First-principles data

monoclinic K2TeBr6 | hybrid DFT (HSE06) | calculated lowest direct bandgap: 3.02 eV | calculated SOC-corrected band gap: 2.58 eV | calculated direct gap E_g,dir with spin-orbit coupling included: 2.70 eV [observed: optical gap = 2.17 eV (optical)]
CoPO4 in C2221 | hybrid DFT (HSE06) | calculated lowest direct bandgap: 2.97 eV
ordered InI0.2Cl0.8 in C2/m | hybrid DFT (HSE06) | calculated lowest direct bandgap: 1.31 eV | calculated SOC-corrected band gap: 1.28 eV | calculated direct gap E_g,dir with spin-orbit coupling included: 1.28 eV
LiAuCl4 in C2/c | hybrid DFT (HSE06) | calculated lowest direct bandgap: 3.15 eV | calculated SOC-corrected band gap: 3.08 eV | calculated direct gap E_g,dir with spin-orbit coupling included: 3.15 eV
Ba3Mg2Cu2P4 in P-3m1 | hybrid DFT (HSE06) | calculated lowest direct bandgap: 1.30 eV | calculated SOC-corrected band gap: 0.70 eV
SrGa2O4 in I-42d | hybrid DFT (HSE06) | calculated lowest direct bandgap: 4.64 eV | calculated SOC-corrected band gap: 4.62 eV [observed: SrGa2O4 (phase not stated): optical gap = 4.7 eV (optical absorption)]
YCuF5 in C2/c | DFT (r2SCAN) | calculated lowest direct bandgap: 1.66 eV
C10H4F2 in P21/c | hybrid DFT (HSE06) | calculated lowest direct bandgap: 3.68 eV | calculated SOC-corrected band gap: 3.68 eV